Simulation summary

compound  space group  case  theory  remark  result  measured
CsMgH3  R-3m  O-on-H substitution (OH) (site 1 of 2), 3.7% O substitution  DD-r²SCANH  -  computed width of the largest electronic gap close to EF 3.375 eV; computed energy gap between occupied and unoccupied states 1.603 eV; total magnetization of the cell 1 μ_B; maximum site-projected spin moment 0.698 μ_B  -
Zn8S3Se2Te3  Pm  -  HSEsol  -  computed width of the largest electronic gap close to EF 1.753 eV; computed energy gap between occupied and unoccupied states 1.753 eV  -
In4Ga3As7  P1  neutral In monovacancy (VIn) (site 4 of 4), 28-atom simulation cell  HSE  -  computed width of the largest electronic gap close to EF 0.452 eV; computed energy gap between occupied and unoccupied states 0.000 eV  -
ordered In0.75Al0.25As  R3m  neutral As monovacancy (VAs) (site 6 of 8), 48-atom simulation cell  TM  -  computed width of the largest electronic gap close to EF 0.220 eV; computed energy gap between occupied and unoccupied states 0.000 eV  -
CaGa4O7  C2/c  Cu substituting for Ga (site 2 of 2), 1 in 8  HSE  -  computed width of the largest electronic gap close to EF 2.180 eV; computed energy gap between occupied and unoccupied states 2.180 eV; total magnetization of the cell 2 μ_B; maximum site-projected spin moment 1.049 μ_B  -
In3GaS4  P2/m  Se substituting for S (site 1 of 4), 1 in 16  HSE  -  computed width of the largest electronic gap close to EF 2.314 eV; computed energy gap between occupied and unoccupied states 2.314 eV  -
InSb2O4Br  P4/mmm  Se-on-Br substitution (SeBr), substituted fraction x = 1/4  GGA-PBEsol  -  computed width of the largest electronic gap close to EF 0.422 eV; computed energy gap between occupied and unoccupied states 0.000 eV  -
In6P2As3Sb  P1  neutral Sb antisite on the As site (SbAs) (site 2 of 3), 24-atom simulation cell  HSE  -  computed width of the largest electronic gap close to EF 0.264 eV; computed energy gap between occupied and unoccupied states 0.264 eV  -
CdZnI4  P-4m2  neutral I vacancy (next to 2 Zn), 24-atom cell  HSE06+D3(BJ)  -  computed width of the largest electronic gap close to EF 1.914 eV; computed energy gap between occupied and unoccupied states 0.000 eV  -
Y2VAsO8  I-4m2  neutral O vacancy (next to 1 V), 36-atom cell  GGA-PBEsol  -  computed width of the largest electronic gap close to EF 2.862 eV; computed energy gap between occupied and unoccupied states 0.507 eV  -
B4PAsSb2  R3m  neutral B monovacancy (VB) (next to 3 P and 1 Sb), 32-atom simulation cell  mBJ  -  computed width of the largest electronic gap close to EF 0.479 eV; computed energy gap between occupied and unoccupied states 0.000 eV  -
Rb3BiF6  R3  neutral O interstitial (O_i), 30-atom simulation cell  GGA-PBEsol  -  computed width of the largest electronic gap close to EF 4.009 eV; computed energy gap between occupied and unoccupied states 0.456 eV  -
SrCa5S6  C2/m  P-on-S substitution (PS) (site 2 of 2), substituted fraction x = 1/24  DD-r²SCANH  doubtful  computed width of the largest electronic gap close to EF 2.137 eV  -
ZnSi3O7  Cc  B substituting for Si (site 2 of 3), 1 in 12  GGA-PBEsol  doubtful: the moment doesn't fit the electron count, so bands are partly filled on this k-mesh  computed width of the largest electronic gap close to EF 4.345 eV; computed energy gap between occupied and unoccupied states 0.000 eV  -
GaBP2  P3m1  -  evGW0@r²SCAN  -  computed width of the largest electronic gap close to EF 0.974 eV; computed energy gap between occupied and unoccupied states 0.974 eV  -
CaV2O5  Pmmn  -  r²SCAN+rVV10  -  computed width of the largest electronic gap close to EF 1.997 eV; computed energy gap between occupied and unoccupied states 1.183 eV  -
MnCrF5  C2/c  Ga-on-Mn substitution (GaMn), substituted fraction x = 1/4  DD-RSH-CAM  doubtful  computed width of the largest electronic gap close to EF 2.473 eV  -
MgIn2HfO6  R3  -  optB86b-vdW  -  computed width of the largest electronic gap close to EF 2.653 eV; computed energy gap between occupied and unoccupied states 2.653 eV  -
CdZnSi2P4  I-4  Hg substituting for Zn, 1 in 5  DD-RSH-CAM  -  computed width of the largest electronic gap close to EF 2.074 eV; computed energy gap between occupied and unoccupied states 2.074 eV  -
Cd2Zn3Te5  Cm  neutral H interstitial, 30-atom cell  HSE  -  computed width of the largest electronic gap close to EF 1.184 eV; computed energy gap between occupied and unoccupied states 1.184 eV; total magnetization of the cell 1 μ_B  Cd0.4Zn0.6Te (alloy, zinc blende, F-43m): optical gap 1.7 eV (film, direct; thermally evaporated, annealed at 400 C in Ar, UV-VIS-NIR spectroscopy)
Cd6S4SeTe  P3m1  -  HSEsol  -  computed width of the largest electronic gap close to EF 0.608 eV; computed energy gap between occupied and unoccupied states 0.608 eV  -
Cs2Sr2PAs  P4mm  Si-on-As substitution (SiAs), 25% Si substitution  HSE  -  computed width of the largest electronic gap close to EF 0.832 eV; computed energy gap between occupied and unoccupied states 0.832 eV; total magnetization of the cell 1 μ_B  -
MgFeAlO4  Imma  N-on-O substitution (NO) (next to 2 Al, 1 Fe and 1 Mg), substituted fraction x = 1/16  GW (G₀W₀@r²SCAN)  -  computed width of the largest electronic gap close to EF 1.893 eV; computed energy gap between occupied and unoccupied states 1.893 eV  -
K2NiF6  Fm-3m  -  HSE  -  computed width of the largest electronic gap close to EF 4.751 eV; computed energy gap between occupied and unoccupied states 4.751 eV  -
Na2ZrSe3  C2/m  -  SCAN  -  computed width of the largest electronic gap close to EF 1.676 eV; computed energy gap between occupied and unoccupied states 1.676 eV  -
rutile TiO2  P42/mnm  -  r²SCAN+rVV10  -  computed width of the largest electronic gap close to EF 2.219 eV; computed energy gap between occupied and unoccupied states 2.219 eV  band gap 3.0 eV (rutile)
MgS  P42/mnm  P-on-S substitution (PS), substituted fraction x = 1/16  r²SCAN+rVV10  -  computed width of the largest electronic gap close to EF 2.262 eV; computed energy gap between occupied and unoccupied states 1.096 eV  -
ordered Ga0.375Al0.625As  Cm  neutral Ga self-interstitial (Ga_i), 64-atom simulation cell  optPBE-vdW  -  computed width of the largest electronic gap close to EF 1.080 eV; computed energy gap between occupied and unoccupied states 0.000 eV  -
ordered PbSe0.75Te0.25  Cmmm  neutral Se monovacancy (VSe) (site 2 of 2), 32-atom simulation cell  HSE  doubtful: the k-points may have missed a band edge, or a crossing of bands  computed width of the largest electronic gap close to EF 0.514 eV; computed energy gap between occupied and unoccupied states 0.514 eV  -
InAl2B2As5  P1  -  HISS  -  computed width of the largest electronic gap close to EF 1.132 eV; computed energy gap between occupied and unoccupied states 1.132 eV  -
ZrSn2PtS8  C2/m  In-on-Sn substitution (InSn), substituted fraction x = 1/4  GGA-PBEsol  -  computed width of the largest electronic gap close to EF 0.459 eV; computed energy gap between occupied and unoccupied states 0.000 eV  -
Hg2GeSe4  I-4  -  HSE  -  computed width of the largest electronic gap close to EF 1.279 eV; computed energy gap between occupied and unoccupied states 1.279 eV  optical gap 1.17 eV (at an unstated temperature, by diffuse reflectance)